Computed values

r2SCAN+rVV10 run on Ca2Rh3Ni (R-3m), +2% uniaxial strain along [1-100] finished: V/N = 16.8 Å3/atom
vdW-DF3-opt1 run on Zr4GaN2S (P-6m2) finished: V/N = 15.3 Å3/atom
GGA-PBEsol run on Zr3Cd (Pm-3m) finished: V/N = 21.2 Å3/atom
HSE run on Ca3As2P (P-62m), [0001] axis strained uniaxially by +0.75% finished: V/N = 25.7 Å3/atom
PET-OMAD-S+D3(BJ) (machine-learned potential) run on InGaSe2 (Cm) (remark: doubtful: it relaxed to a cell whose proportions differ from the given one's by over 8%) finished: V/N = 22.2 Å3/atom
r²SCAN run on Y2Co4SiGeAs2 (Amm2) finished: V/N = 15.4 Å3/atom
r2SCAN+rVV10+SOC run on AlSnTe3 (P-31m) finished: V/N = 32.3 Å3/atom
GGA-PBEsol run on zinc hexafluorozirconate (ZnZrF6) (R-3), [0001] axis strained uniaxially by +0.8% finished: V/N = 16.2 Å3/atom
GGA-PBEsol run on In5NP4 (R3m) finished: V/N = 23.3 Å3/atom
rVV10 run on Te2Se (P63mc), under an applied pressure of 3 GPa finished: V/N = 29.4 Å3/atom
DFT-LDA run on potassium (K) (Im-3m), +1% (001) biaxial strain finished: V/N = 59.0 Å3/atom [measured: unstrained K (Im-3m): volume 72.23 Å³/atom (78 K, diffraction)]
HSEsol run on SrGa6 (P4/mmm) finished: V/N = 20.4 Å3/atom
HSEsol run on Cu2TlAlSe2S2 (P1) finished: V/N = 21.3 Å3/atom
GGA-PBEsol run on CoNi2Si3P6 (C2) finished: V/N = 16.4 Å3/atom
Stillinger-Weber (force field) run on CdZn3Te4 (P-4m2), -0.8% biaxial strain in the (001) plane finished: V/N = 29.5 Å3/atom
GGA-PBEsol run on In2AlAs3 (P3m1) finished: V/N = 26.3 Å3/atom
DFT-LDA run on Hf2Sn2O (P-3m1) finished: V/N = 18.7 Å3/atom
GGA-PBEsol run on La3GaO (P4/mmm) finished: V/N = 23.2 Å3/atom
rev-vdW-DF2 run on Li2SbTe (Amm2) finished: V/N = 25.6 Å3/atom
SCAN run on GaB2N2P (I-4m2), -0.5% biaxial strain in the (110) plane finished: V/N = 9.5 Å3/atom
HSE run on TiPtNi2 (P4/mmm) finished: V/N = 12.6 Å3/atom
r2SCAN+D3(BJ)+SOC run on Cd3HgSb4As4 (R3m) finished: V/N = 24.7 Å3/atom
GGA-PBEsol run on Na3IF2 (P-3m1) finished: V/N = 18.5 Å3/atom
r²SCAN run on BeZn3Se3Te (R3m) finished: V/N = 22.8 Å3/atom
HISS run on Ge5Si2C (P3m1), [11-20] axis strained uniaxially by +1.5% finished: V/N = 19.1 Å3/atom
r²SCAN run on Ba2SrRuO6 (I4/m), -1% (001) biaxial strain (remark: not the ground state) finished: V/N = 15.3 Å3/atom
HSE06+D3 run on AsSeCl (P3m1), at 1 GPa finished: V/N = 23.2 Å3/atom
HSE run on BaRh2AsP (I4mm) finished: V/N = 20.2 Å3/atom
vdW-DF3-opt1 run on L12 Ag3Mg (Pm-3m) finished: V/N = 17.2 Å3/atom [measured: volume 17.34 Å³/atom (diffraction)]
r2SCAN+rVV10 run on tin disulfide (SnS2) (Ibam) finished: V/N = 29.0 Å3/atom
GGA-PBEsol run on SnGe3S8 (P1) finished: V/N = 24.2 Å3/atom
GGA-PBEsol run on BaRaPd2O6 (P3m1) finished: V/N = 15.2 Å3/atom